DFT results

HgVC4N4S4 (I-4) | DFT (r2SCAN) (remark: doubtful: the gap is so narrow that the bands may be crossed or inverted) | calculated band gap: 0.05 eV
Cs2HgSe2 (C2/m), on the lattice of Cs2HgPo2 | DFT-PBEsol (remark: doubtful: a control may not isolate what it is meant to, or may not be quite as described) | calculated band gap: 1.81 eV [experiment: Cs2HgSe2 (Pbam): optical gap = 3.0 eV (at an unstated temperature, by diffuse reflectance, on a powder)]
bismuth bromide (P21/c), uniaxially strained by +1% along [010], zero transverse strain | rev-vdW-DF2 | calculated band gap: 2.60 eV
Pb2Hg2SSe3 (P3m1) | HSE12 | calculated band gap: 1.24 eV
CH3N3O2S (P-1), +3% uniaxial deformation along [001] | DD-r2SCANH | calculated band gap: 8.31 eV
gahnite (zinc aluminate), sheared by +1.5% between the [001] and [110] axes | DFT-PBEsol | calculated band gap: 3.90 eV
MgHf4N5 (I4/m), +0.75% uniaxial deformation along [001] | MS0 | calculated band gap: 0.00 eV
alpha-magnesium sesquicarbide, +2% biaxial strain in (001), no Poisson relaxation | DFT-PBEsol | calculated band gap: 1.44 eV
C2H14F4O5SZr (P-1) | SCAN+rVV10 | calculated band gap: 5.09 eV
Hf2GeSiO8 (I-4), +1% biaxial strain in the (001) plane | SCAN | calculated band gap: 5.00 eV
Ta2V2CrRh (Pm) | optB88-vdW | calculated band gap: 0.00 eV
C4H4N8 (P21/c), at 6 GPa | TASK | calculated band gap: 2.39 eV
cinnabar-type cadmium telluride | DFT (LDA) | calculated band gap: 0.19 eV [experiment: CdTe (phase not stated): band gap = 1.44 eV (298 K, one of two polymorphs)]
AlGa3P2As2 (Cm), at 2 GPa | GLLB-SC | calculated band gap: 2.19 eV
Cu9InSn2 (P4/mmm) | DFT-PBEsol | calculated band gap: 0.00 eV
Zr3S4Te2 (P3m1), at 3 GPa | HSE06+D3(BJ) | calculated band gap: 0.00 eV
AgNa2VSe4 (I-42m) | N12-SX | calculated band gap: 1.40 eV
vanadium tetraphosphide (C2/c) | DFT (r2SCAN) | calculated band gap: 0.00 eV
V2Cu (Fmmm), under biaxial strain of +1.6% in the (001) plane | SG4 | calculated band gap: 0.00 eV
TiV2CrC4 (R3m), +1.5% biaxial strain in (0001), no Poisson relaxation | vdW-DF2 | calculated band gap: 0.00 eV
MnO (Cm), at 2 GPa | PBEsol+DMFT | calculated band gap: 2.17 eV [experiment: MnO (Fm-3m) at ambient pressure: band gap = 3.7 eV]
Na2BaSrB2O6 (Cm), under biaxial strain of +1% in the (100) plane | hybrid DFT (HSE06) | calculated band gap: 5.35 eV
Ir3Fe3Cu2 (Cmmm), under biaxial strain of -2.4% in the (001) plane | hybrid DFT (HSE06) | calculated band gap: 0.00 eV
MnPd2Pt9 (P4/mmm), in the MnCo2Pt9 lattice | hybrid DFT (HSE06) | calculated band gap: 0.00 eV
SrPdAgAsSb (P4/nmm), in the SrPdCuAsSb lattice | r2SCAN+SOC | calculated band gap: 0.00 eV
chromium diarsenide (Pnnm), parallel spin alignment | HSE12s | calculated band gap: 0.00 eV
BaPb2O3 (C2/c), at 2 GPa | GW (G₀W₀@HSE06) | calculated band gap: 2.81 eV
BeCdGeO4 (I-4) | evGW0@r2SCAN | calculated band gap: 4.99 eV
InAl6BN8 (P3m1) | TASK | calculated band gap: 2.21 eV
Pb2TiO4 (I4/mmm) | hybrid DFT (HSE06) | calculated band gap: 2.50 eV
Ca8Ni3Pt (Pm) | LAK | calculated band gap: 0.00 eV
Nb3W6Ta2Mo (Immm), at 3 GPa | hybrid DFT (HSE06) | calculated band gap: 0.00 eV